Crystal, Space group, Case, Method, Remark, Result, expt.
zinc-blende AlSb, -, -, derived from first-order quasi-harmonic phonons in HSE06 (with r2SCAN's k-mesh correction), -, abs(mean αL − 17 × 10⁻⁶/K) at 300 K (HSE06) 12.77 10⁻⁶/K, -
β-ZnMoO4, -, -, HSE06, -, calculated minimum vertical gap between the valence and conduction bands 3.57 eV; calculated energy gap including spin-orbit interaction 3.56 eV, band gap 3.22 eV (wolframite)
ordered GeTe0.25Se0.75, #31, -, r2SCAN+rVV10, -, crystallographic density Dx 5.62 g cm⁻³; E_compound − E_competing phases 69 meV per atom; cohesion energy 3.49 eV per atom, -
ordered CaZr0.5Ti0.5SiO5, #2, -, r2SCAN, -, r2SCAN phonon thermal conductivity κph in the direction of best heat conduction at 300 K 3.78 W/m-K, -
half-Heusler ThNiSn, -, -, r2SCAN, -, magnetization M 0.00 μB/atom, -
beta-Mg2Si, -, "gap: HSE06, wavelength: 365, period: 100, width: 30, height: 150", an index that was given by hand, with an index that was given by hand, wire-grid polarizer extinction ratio at 365 nm 37.3 dB; optical transmission through the wire-grid polarizer (WGP) at 365 nm 72 %; Re(ñ) of the film at 365 nm 2.51; film extinction coefficient at 365 nm 4.39, -
Sc2MnH6, Fm-3m, -, r2SCAN, -, "phonon MFP at 50% of cumulative κL at 300 K from the Boltzmann transport equation with r2SCAN 43.3 nm; four-phonon scattering rate of heat-carrying phonons normalized to their total rate at 300 K (Boltzmann equation, r2SCAN functional) 23.0 %", -
EuMnSbF, #129, -, Boltzmann equation in r2SCAN, without scattering by spins, "highest-to-lowest directional ratio of lattice thermal conductivity κl at 300 K obtained by solving the BTE with r2SCAN force constants 1.40; lattice thermal conductivity along the least conductive direction at 300 K (BTE, r2SCAN) 2.96 W/m-K; average lattice thermal conductivity at 300 K from the Boltzmann transport equation with r2SCAN 3.75 W/m-K", -
ZrPtGe, #62, -, HSEsol, -, magnetization M 0.00 μB/atom, -
ziesite (Cu2V2O7), -, -, r2SCAN, -, cell volume per atom 13.3 Å³/atom, volume 13.30 Å³/atom (diffraction)
FeVSbO6, P42nm, -, "r2SCAN+U, with HSE06's ε∞", -, static εr 34.5, -
chalcopyrite AgAlSe2, -, (110) surface plane, r2SCAN+rVV10, -, VBM depth below vacuum 6.11 eV, -
Sc3NiSn2, #62, (101) surface plane, r2SCAN+rVV10, -, vacuum work function 3.48 eV, -
LiAg6F12, P-1, -, HSE06, -, calculated minimum vertical gap between the valence and conduction bands 0.55 eV, -
RbBi4Se7, #12, -, Boltzmann equation in r2SCAN+rVV10, -, "fraction of the phonon thermal conductivity carried by interband tunneling at 300 K (r2SCAN BTE) 29.88 %; highest-to-lowest directional ratio of lattice thermal conductivity κl at 300 K obtained by solving the BTE with r2SCAN force constants 2.91; lattice thermal conductivity along the least conductive direction at 300 K (BTE, r2SCAN) 0.40 W/m-K; average relative linewidth ⟨Γ/ω⟩ at 300 K from the r2SCAN phonon Boltzmann equation 5.10 %; average lattice thermal conductivity at 300 K from the Boltzmann transport equation with r2SCAN 0.69 W/m-K", -
Co3Te8, #148, -, r2SCAN+rVV10, -, modulus of elasticity in shear 49 GPa; Young modulus 116 GPa, -